r2SCANh gives Sr₂MgMn₂P₂O₂ (space group I4/mmm) a computed VBM–CBM gap of 1.73 eV.
Experimentally, Gd2O2S (P-3m1) has an optical gap of 4.6 eV (roughly, at an unstated temperature). r2SCAN+rVV10 predicts that hexagonal Gd₂O₂S has a computed VBM–CBM gap of 3.22 eV.
DFT-HSE06 gives Tl₂Ag₂HfSe₄ (space group C2/m) a computed VBM–CBM gap of 1.04 eV.
DFT-HSE06 predicts that AgAu2SI (space group P4/nmm) has a computed VBM–CBM gap of 0.96 eV.
DFT-HSE06 predicts that Ba3InSe4Br (space group I4/mcm) has a computed VBM–CBM gap of 3.15 eV.
DFT-HSE06 gives ZrGe3Se3S2 (space group P3m1) a computed VBM–CBM gap of 0.00 eV.
DFT-r2SCAN predicts that Eu₃BN₃ (space group P4/mmm) has a computed VBM–CBM gap of 0.00 eV.
DFT-r2SCAN predicts that NaCuF₄ (space group Cmc2₁) has a computed VBM–CBM gap of 1.59 eV.
DFT-HSE06 gives RbPrO₂ (space group R-3m) (remark: 4f levels left out) a computed VBM–CBM gap of 4.77 eV.
DFT-HSE06 predicts that TlCa2TaO6 (space group P21/c) has a computed VBM–CBM gap of 3.82 eV.
Experiment gives TlS (C2) a band gap of 0.9 eV (thermal gap from electrical transport). DFT-HSE06 predicts that TlS (space group C2) has a computed VBM–CBM gap of 1.74 eV.
DFT-r2SCAN gives YCoAl₂ (space group Cmcm) a computed VBM–CBM gap of 0.00 eV.
DFT-HSE06 predicts that PbInHfF₇ (space group Cm) has a computed VBM–CBM gap of 4.35 eV.
DFT-HSE06 gives K₂AgAuBr₆ (space group P2₁/c) a computed VBM–CBM gap of 0.86 eV.
As measured, V2O5 (phase not stated) has an optical gap of 2.2 eV (undoped). DD-r2SCANH gives V₂O₅ (space group C2/m) a computed VBM–CBM gap of 4.40 eV.
r2SCAN+U predicts that Fe₂TiVO₆ (space group P1) has a computed VBM–CBM gap of 1.22 eV.